{"compound": "BeZnSeTe", "space_group": "R3m", "system": "+4.5% uniaxial strain along [1-100], other dimensions held", "method": "PBEsol", "lowest optical phonon frequency at Γ (imaginary shown as negative) [cm⁻¹]": 61.35}
{"compound": "tetragonal V2SiSb3", "space_group": "P-4m2, #115", "method": "PBEsol", "elastic stiffness coefficient c33 [GPa]": 244.5, "elastic stiffness coefficient c44 [GPa]": 68.96, "direction-averaged ωp [eV]": 2.256, "Drude plasma frequency for light polarized in the basal plane [eV]": 2.308, "c-axis unscreened plasma energy [eV]": 2.148, "mean ρ0 × λ over crystal directions [10⁻¹⁶ Ω m²]": 26.43}
{"compound": "rhombohedral AuTaO3", "space_group": "R-3c, #167", "method": "HSE06", "ρ [g/cc]": 11.63, "average distance from each atom to its closest neighbor [Å]": 2.076, "a-axis length [Å]": 5.478, "lattice parameter c [Å]": 14.04, "average of the 3 shortest interatomic distances from the Au site [Å]": 2.388}
{"compound": "gamma-tellurium dioxide", "system": "+1.5% shear, axes [010] and [001]", "method": "r2SCAN", "E_strain [meV/atom]": 0.518, "shearing stress (τ) [GPa]": 0.695}
{"compound": "Cu5Ga", "space_group": "Cmmm", "system": "+2% biaxial strain in the (001) plane, other dimensions held", "method": "PET-OMat-S (machine-learned potential)", "lowest optical phonon frequency at Γ (imaginary shown as negative) [cm⁻¹]": 117.1}
{"compound": "L1₂-ordered Pt3Ag", "system": "uniaxial strain ∥ [001]: +1.6%", "method": "PBEsol", "cell volume per atom [Å³ per atom]": 15.3, "measured": "unstrained Pt3Ag (Pm-3m): volume = 14.83 Å³/atom (diffraction)"}
{"compound": "Ti2N2O", "space_group": "Cmc21", "method": "AM05", "electron band mass [m0]": 0.93}
{"compound": "triclinic Sn5PbSi4Ge2", "space_group": "P1, #1", "method": "HSE06", "electron band mass [m0]": 0.03}